crystal & symmetry & case & functional & remark & work function [eV] & measured \\
\hline
AgSe & - & thin film exposing the (110) face, ca. 10 Å thick, outermost selenium exchanged for bromine & optB88-vdW & - & 6.09 & - \\
rock-salt ZrN & Fm-3m & (110) surface, 9.8 Å film & GGA-PBEsol & - & 2.85 & ZrN (Fm-3m): work function = 3.9 eV \\
graphite (C) & P6_3/mmc & two-dimensional (2D) nanosheet, 3 layers thick & rVV10 & - & 4.33 & C (graphene monolayer, P63/mmc): work function = 4.65 eV (monolayer, ultraviolet photoemission spectroscopy) \\
VN & P63/mmc & (10-10) surface, 9.5 Å film & DFT-LDA & - & 4.61 & VN (Fm-3m): work function = 2.75 eV (thermionic emission) \\
hcp Y & P63/mmc & (0001) surface, 16.7 Å film & WC & - & 3.31 & Y (P63/mmc): work function = 3.1 eV (photoelectric measurement) \\
(110) B2 CoAl surface & - & 12.0 Å thick layer & GGA-PBE & - & 4.87 & - \\
Cu2Al3 & P-3m1 & (10-10) surface, 7.2 Å film & DFT-LDA & - & 4.63 & - \\
(100) tetragonal LaRh2B2C surface & I4/mmm & 7.7 Å thick layer & r²SCAN & - & 3.91 & - \\
(11-20) rhombohedral InAlN2 surface & R-3m & 4.6 Å thick layer & HSEsol & - & 4.53 & - \\
(11-20) trigonal FePtNi surface & P3m1 & 5.3 Å thick layer & DFT-LDA & - & 4.70 & - \\
3R-NbSe2 & - & two-dimensional (2D) nanosheet, 2 layers thick & DFT-LDA & doubtful: the result may have an error that comes from the set-up or the analysis & 5.87 & NbSe2 (P63/mmc): work function = 5.9 eV \\
(010) orthorhombic TiCoNi2Al2 surface & Amm2 & 4.0 Å thick layer & GGA-PBEsol & - & 4.38 & - \\